crystal	space group	case	observed	method	remark	result
monoclinic LiNbS4Sc	P2/m	-	-	SevenNet-l3i5 (machine-learned potential)	-	E_f -1.37 eV atom⁻¹
ideal β-cristobalite O2Si	-	+2.4% uniaxial strain along [111], other dimensions held	unstrained O2Si (amorphous): band gap = 8.9 eV (approximate)	HSE06@PBE	-	theoretical electronic band gap 7.01 eV
HfSnTe2Se2	C2	+1.5% uniaxial strain along [100], other dimensions held	-	DFT-r2SCAN	doubtful	hole effective mass (harmonic mean over directions) 0.731 m_0
tetragonal AgIn2LiSe4	I-4	-	-	DFT-PBEsol	-	effective mass of electrons 0.11 m_0
C	-	sheet, -1.2% biaxial strain in its plane	-	DFT-PBE	without LO-TO splitting	highest-frequency Γ mode without LO–TO splitting 1635 cm⁻¹
tetragonal Cs3CuF5	P4/mbm	+3% uniaxial strain along [110]	-	PBEsol+U	-	total magnetic moment per atom 0.00 Bohr magnetons per atom
cubic Ni	Fm-3m	-	saturation moment per atom = 0.606 μB (extrapolated to 0 K)	DFT-PBEsol	-	total magnetic moment per atom 0.63 Bohr magnetons per atom
InAlO3	R-3c	-	-	SevenNet-l3i5 (machine-learned potential)	-	average volume per atom 10.3 Å³ per atom
K2ClBr	R-3m	+1% biaxial strain in the (0001) plane	-	r2SCAN+D3(BJ)	-	energy difference ΔE with respect to the unstrained lattice 0.381 meV/atom; mean in-plane stress σ∥ (positive = tensile) 0.235 GPa
Al	P6/mmm	-	Al (Fm-3m): volume = 16.41 Å³/atom (diffraction)	DFT-PBEsol	-	average volume per atom 16.8 Å³ per atom
orthorhombic AsNiTe	Immm	-	-	LAK	-	theoretical electronic band gap 0.00 eV
tetragonal O2Sn	I4_1/amd	on the lattice of TiO2	unstrained O2Sn (P42/mnm): electron mass = 0.3 m_e (density-of-states)	DFT-r2SCAN	-	effective mass of electrons 0.31 m_0